* CdAl4 (space group #166): GGA-PBEsol length of lattice vector a 2.879 Å, c lattice constant 36.32 Å, density ρ 4.210 g/cc, average nearest-neighbor distance ⟨d_NN⟩ 2.843 Å, distance from aluminum to the closest atom in its first coordination shell 2.820 Å, maximum first-shell Al–neighbour separation r_max 3.088 Å
* La2Co3Cu3 (space group #47): DFT-LDA length of lattice vector a 3.615 Å, b lattice parameter 3.866 Å, c lattice constant 8.307 Å, density ρ 9.231 g/cc, average nearest-neighbor distance ⟨d_NN⟩ 2.647 Å, distance from cobalt to the closest atom in its first coordination shell 2.640 Å
* Mg2TiSiO6 (space group #146), uniaxial strain ε = -1% along [1-100]: GGA-PBE length of lattice vector a 4.930 Å, c lattice constant 13.73 Å, density ρ 3.776 g/cc, average nearest-neighbor distance ⟨d_NN⟩ 1.867 Å, distance from magnesium to the closest atom in its first coordination shell 2.033 Å, maximum first-shell Mg–neighbour separation r_max 2.201 Å
* HfZrTi2Se8 (space group C222), -0.75% biaxial strain in the (010) plane: r²SCAN length of lattice vector a 7.316 Å, b lattice parameter 11.10 Å, c lattice constant 7.319 Å, density ρ 5.572 g/cc, average nearest-neighbor distance ⟨d_NN⟩ 2.562 Å, distance from titanium to the closest atom in its first coordination shell 2.532 Å
* Ba3CdF8 (space group #6), uniaxial strain ε = -1.2% along [100]: GGA-PBEsol length of lattice vector a 6.534 Å, b lattice parameter 3.988 Å, c lattice constant 7.557 Å, density ρ 5.714 g/cc, average nearest-neighbor distance ⟨d_NN⟩ 2.430 Å, distance from barium to the closest atom in its first coordination shell 2.490 Å
* WZ AlAs, -1.5% isotropic strain within the (0001) plane: DFT-LDA length of lattice vector a 3.922 Å, c lattice constant 6.598 Å, density ρ 3.850 g/cc, average nearest-neighbor distance ⟨d_NN⟩ 2.420 Å, distance from arsenic to the closest atom in its first coordination shell 2.420 Å, maximum first-shell As–neighbour separation r_max 2.446 Å [observed: unstrained AlAs (zincblende, F-43m): density = 3.76 g/cm³ (calculated from lattice parameter)]
* Ta2O5 (space group Cm): GGA-PBE length of lattice vector a 12.75 Å, b lattice parameter 7.068 Å, c lattice constant 7.209 Å, density ρ 7.963 g/cc, average nearest-neighbor distance ⟨d_NN⟩ 1.951 Å, angle β between the conventional lattice vectors a and c 121.7 deg [observed: Ta2O5 (phase not stated): density = 8.2 g/cm³ (printed as specific gravity)]
* SnGe4Si (space group #44), +1% isotropic strain within the (001) plane: GGA-PBEsol length of lattice vector a 4.129 Å, b lattice parameter 4.145 Å, c lattice constant 17.19 Å, density ρ 4.937 g/cc, average nearest-neighbor distance ⟨d_NN⟩ 2.491 Å, distance from silicon to the closest atom in its first coordination shell 2.455 Å
* In2Ga4P5As (space group Cm): GGA-PBEsol length of lattice vector a 20.62 Å, b lattice parameter 3.952 Å, c lattice constant 6.533 Å, density ρ 4.606 g/cc, average nearest-neighbor distance ⟨d_NN⟩ 2.397 Å, angle β between the conventional lattice vectors a and c 90.02 deg
* Hg2O (space group #224), at 2 GPa: r²SCAN length of lattice vector a 5.131 Å, density ρ 10.25 g/cc, average nearest-neighbor distance ⟨d_NN⟩ 2.222 Å
* TaNbAsP (space group #44): GGA-PBEsol length of lattice vector a 3.344 Å, b lattice parameter 3.405 Å, c lattice constant 11.44 Å, density ρ 9.680 g/cc, average nearest-neighbor distance ⟨d_NN⟩ 2.538 Å, distance from niobium to the closest atom in its first coordination shell 2.510 Å
* ZrTe2 (space group #164): PBE+D3(BJ) length of lattice vector a 3.866 Å, c lattice constant 6.518 Å, density ρ 6.820 g/cc, average nearest-neighbor distance ⟨d_NN⟩ 2.881 Å [observed: a = 3.95, c = 6.63 Å (octahedral coordination), density = 6.38 g/cm³]
* GaAlAsSb (space group #160), -1% isotropic strain within the (0001) plane: GGA-PBE length of lattice vector a 4.204 Å, c lattice constant 20.87 Å, density ρ 4.576 g/cc, average nearest-neighbor distance ⟨d_NN⟩ 2.536 Å, distance from gallium to the closest atom in its first coordination shell 2.551 Å, maximum first-shell Ga–neighbour separation r_max 2.684 Å
* CuZn3O4 (space group #12): DFT-LDA length of lattice vector a 9.849 Å, b lattice parameter 2.895 Å, c lattice constant 5.314 Å, density ρ 7.128 g/cc, average nearest-neighbor distance ⟨d_NN⟩ 2.009 Å, angle β between the conventional lattice vectors a and c 95.49 deg
* Ag3In4Sn (space group #6), uniaxial strain ε = -1% along [001]: GGA-PBEsol length of lattice vector a 5.449 Å, b lattice parameter 4.543 Å, c lattice constant 7.166 Å, density ρ 8.450 g/cc, average nearest-neighbor distance ⟨d_NN⟩ 2.861 Å, distance from indium to the closest atom in its first coordination shell 2.783 Å
* Mg3Ni3VO8 (space group #12): PBE+U length of lattice vector a 10.28 Å, b lattice parameter 6.012 Å, c lattice constant 5.934 Å, angle β between the conventional lattice vectors a and c 124.4 deg
* Ir2Si (space group #194), at 20 GPa: r²SCAN length of lattice vector a 4.097 Å, c lattice constant 5.323 Å, density ρ 17.70 g/cc, average nearest-neighbor distance ⟨d_NN⟩ 2.464 Å [observed: Ir2Si (Pnma) at ambient pressure: density = 17.066 g/cm³ (X-ray)]
* ThB6 (space group #221): r²SCAN length of lattice vector a 4.108 Å, density ρ 7.110 g/cc, average nearest-neighbor distance ⟨d_NN⟩ 1.823 Å, distance from boron to the closest atom in its first coordination shell 1.624 Å, maximum first-shell B–neighbour separation r_max 1.757 Å [observed: a = 4.109 Å (CaB6 type), density = 6.99 g/cm³ (cubic)]
* BiSbO4 (space group #115): GGA-PBEsol length of lattice vector a 3.661 Å, c lattice constant 5.706 Å, density ρ 8.572 g/cc, average nearest-neighbor distance ⟨d_NN⟩ 2.185 Å, distance from antimony to the closest atom in its first coordination shell 2.084 Å, maximum first-shell Sb–neighbour separation r_max 2.084 Å
* SiGe (space group #166): GGA-PBEsol length of lattice vector a 3.929 Å, c lattice constant 19.26 Å, density ρ 3.898 g/cc, average nearest-neighbor distance ⟨d_NN⟩ 2.397 Å, distance from germanium to the closest atom in its first coordination shell 2.407 Å, maximum first-shell Ge–neighbour separation r_max 2.427 Å
* Sc2AlGaO6 (space group #146), +1.2% isotropic strain within the (0001) plane: GGA-PBE length of lattice vector a 5.227 Å, c lattice constant 13.55 Å, density ρ 4.391 g/cc, average nearest-neighbor distance ⟨d_NN⟩ 1.966 Å, distance from oxygen to the closest atom in its first coordination shell 1.907 Å, maximum first-shell O–neighbour separation r_max 2.205 Å
* Ge5S4Se6 (space group #164), +3.6% isotropic strain within the (0001) plane: rev-vdW-DF2 length of lattice vector a 3.671 Å, c lattice constant 28.19 Å, density ρ 4.872 g/cc, average nearest-neighbor distance ⟨d_NN⟩ 2.559 Å, distance from sulfur to the closest atom in its first coordination shell 2.508 Å, maximum first-shell S–neighbour separation r_max 2.519 Å
* cubic GeTe: GGA-PBEsol length of lattice vector a 5.894 Å, density ρ 6.496 g/cc, average nearest-neighbor distance ⟨d_NN⟩ 2.947 Å [observed: a = 6.012 Å (β, cubic), density = 6.16 g/cm³ (cubic, 298 K)]
* stannite Cu2ZnSnSe4: r²SCAN length of lattice vector a 5.690 Å, c lattice constant 11.42 Å, density ρ 5.631 g/cc, average nearest-neighbor distance ⟨d_NN⟩ 2.439 Å, distance from selenium to the closest atom in its first coordination shell 2.409 Å, maximum first-shell Se–neighbour separation r_max 2.586 Å [observed: a = 5.688, c = 11.338 Å (diffraction), density = 5.67 g/cm³ (stannite, 298 K)]